Computed values

PtInSi (F-43m, No. 216) by PBEsol -> elastic Debye temperature θD 169.8 K
Sr2CaGaN3 (P4/mmm) by HSE06 -> calculated lowest direct band-gap energy E_dir 0.390 eV
Ba2SrCaS4 (Cmmm) by PBEsol -> B0 51 GPa
CaB2Se4 (Cccm, No. 66) by PBEsol -> frequency of the lowest Γ-point optical mode (negative values denote imaginary frequencies) 55.32 cm-1, average high-frequency dielectric constant 6.655, directionally averaged long-wavelength refractive index 2.580
BiSBr (P21/m) by MACE-MPA-0+D3(BJ) (machine-learned potential) -> average volume per atom 30 Å³ per atom; vs experiment: BiSBr (Pnma): volume = 26.00 Å³/atom (diffraction)
hexagonal close-packed Al, shear strain of +2.4% between the [1-100] and [0001] directions by r²SCAN -> mean nearest-neighbor separation 2.804 Å, shortest bond length from Al to its first coordination sphere 2.804 Å, largest Al–ligand distance in the first coordination shell 2.868 Å
ordered Pb2BeS1.5Se1.5 (C2/m, No. 12) by r²SCAN -> formation energy -0.6 eV atom⁻¹
Mg2BeZnS4 (R3m, No. 160) by PBEsol -> average volume per atom 20 Å³ per atom